Calculated properties

Formula & Space group & Case & Functional & Remark & Average volume per atom [A^3/atom] & experiment \\
\hline
CuAu-ordered copper indium sulfide & - & - & PBEsol & - & 20.8 & CuInS2 (I-42d): volume = 21.04 Å³/atom (diffraction) \\
RuIr$_{7}$ & Fm$\bar{3}$m & - & GFN1-xTB (tight binding) & - & 15.0 & - \\
LaPdGeN & P4/nmm & - & PBEsol & - & 17.1 & - \\
Zn4SSe3 & P3m1 & - & PET-OMAD-S (machine-learned potential) & - & 21.6 & - \\
Zn5S3Te2 & C2 & - & r2SCAN & - & 22.8 & - \\
Sc$_{2}$HfIr$_{2}$ & P$\bar{3}$m1 & - & TM & - & 19.5 & - \\
Au$_{4}$PdIn & C2/m & - & LDA & - & 16.8 & - \\
HfTa$_{2}$ & P$\bar{6}$m2 & - & MACE-MPA-0 (machine-learned potential) & - & 19.4 & - \\
CdCu$_{4}$ & I4/m & - & HSE06 & - & 13.7 & - \\
Ba$_{3}$AsCl$_{3}$ & Pm$\bar{3}$m & - & PBEsol & - & 36.8 & - \\
CuAlSeTe & Cc & - & r²SCAN+SOC & - & 24.4 & - \\
ordered Cd$_{0.25}$Zn$_{0.75}$S$_{0.5}$Se$_{0.5}$ & R3m & - & MS0 & - & 22.6 & - \\
SrCa$_{2}$NAs & P4/mmm & - & LDA & - & 21.8 & - \\
Rb$_{4}$ZnSb$_{2}$ & R$\bar{3}$m & - & HSE06 & - & 48.5 & - \\
RbAlC$_{2}$O$_{6}$ & R$\bar{3}$ & - & SevenNet-0 (machine-learned potential) & - & 12.8 & - \\
SiSn & Fmmm & - & GFN1-xTB (tight binding) & doubtful: it relaxed to a cell whose proportions differ from the given one's by over 8% & 27.8 & - \\
CaGa2TiO6 & R3 & - & MACE-MPA-0 (machine-learned potential) & - & 11.1 & - \\
MnCoNiIn & F$\bar{4}$3m & - & PET-OMat-S (machine-learned potential) & - & 13.6 & - \\
ordered Cd$_{0.25}$Zn$_{0.75}$O & R3m & (11$\bar{2}$0) plane strained biaxially by -1.6% & PBEsol & - & 12.5 & - \\
Cd4HgZnS6 & P3m1 & - & HSE06 & - & 24.6 & - \\
Mg$_{4}$ZnCdO$_{6}$ & C2/m & - & HSE06 & - & 10.0 & - \\
SrSnO$_{3}$ (strontium stannate) & Imma & - & LDA & - & 13.1 & SrSnO3 (Pnma): volume = 13.13 Å³/atom (diffraction) \\
AlBN$_{2}$ & Pmc2$_{1}$ & under 4 GPa pressure & PET-OMat-S (machine-learned potential) & - & 8.1 & - \\
CuCo$_{2}$Al$_{3}$ & P4/mmm & - & HSE06 & - & 11.8 & - \\
ScAg3As2O8 & C2/m & +2% uniaxial strain along [010] & PBEsol & - & 13.3 & - \\
Sc$_{2}$AuIn & P4/mmm & - & HISS & - & 21.0 & - \\
InScZnO$_{4}$ & R3m & - & PBEsol & - & 12.5 & - \\
ordered ZnS$_{0.25}$Se$_{0.5}$Te$_{0.25}$ & R3m & - & HISS+SOC & - & 23.3 & - \\
BaMgZnGa$_{2}$ & F222 & - & PBEsol+D3(BJ) & - & 21.9 & - \\
RbSrBi & P4/nmm & - & rSCAN & - & 48.6 & - \\
ordered Ba$_{0.5}$Sr$_{1.5}$MgSb$_{2}$ & Cm & - & r2SCAN & - & 35.6 & - \\
ordered In$_{0.75}$Al$_{0.25}$Sb$_{0.5}$As$_{0.5}$ & R3m & (0001) plane strained biaxially by -1.2% & HSE06 & - & 29.7 & - \\